First-principles data

## trigonal WFeBi2 (P3)
r2SCAN+rVV10 results
enthalpy of formation: 0.09 eV per atom

## monoclinic GaRuNbO6 (P2_1)
r2SCAN results
density: 6.17 g cm⁻³
formation energy ΔE_cp relative to the most competing phases: 47 meV per atom
cohesive energy per atom: 5.68 eV per atom
density of states at the Fermi level: 0.18 per eV per atom

## triclinic ZrC2O5 (P-1)
HSE06+D3 results
density: 3.07 g cm⁻³

## orthorhombic SrReO3 (Pnma)
r2SCAN results
net spin moment: 0.00 Bohr magnetons per atom

## orthorhombic GeTcO4 (Cmmm)
r2SCANh results
enthalpy of formation: -1.76 eV per atom

## orthorhombic CuC5 (Cmmm)
r2SCAN+rVV10 results
net spin moment: 0.00 Bohr magnetons per atom

## tetragonal Cu2RhIrRe2S8 (I-42m)
HSE06 results
enthalpy of formation: -0.60 eV per atom

## orthorhombic Cr2Zn (Cmme)
r2SCAN results
average volume per atom: 13.5 A^3/atom

## rhombohedral Ti6Mo2Ge (R-3), (5-1-43) face
r2SCAN results
E_surf: 2.07 J m-2

## trigonal Sc4V2O9 (P-3c1)
HSE06 results
calculated E_g: 2.92 eV

## YPd4Au7 (P-1), (2-11) surface
r2SCAN results
work function: 4.74 eV

## MgBeSe2 (P4/nmm)
r2SCAN+rVV10 results
density: 3.57 g cm⁻³
formation energy ΔE_cp relative to the most competing phases: 315 meV per atom
cohesive energy per atom: 3.67 eV per atom

## kagome-staircase nickel orthovanadate
r2SCAN+U results
calculated E_g: 2.83 eV
measured: band gap = 2.29 eV (Kagome staircase, single crystal, 300 K, optical absorption)

## orthorhombic AgPdNbO4 (Imma)
r2SCAN results
density: 6.50 g cm⁻³
formation energy ΔE_cp relative to the most competing phases: 161 meV per atom
cohesive energy per atom: 5.04 eV per atom

## tetragonal GeSiSe4 (I-4c2)
r2SCAN+rVV10 results
calculated E_g: 1.90 eV

## MnRhGa (P3m1)
r2SCAN results
average volume per atom: 14.0 A^3/atom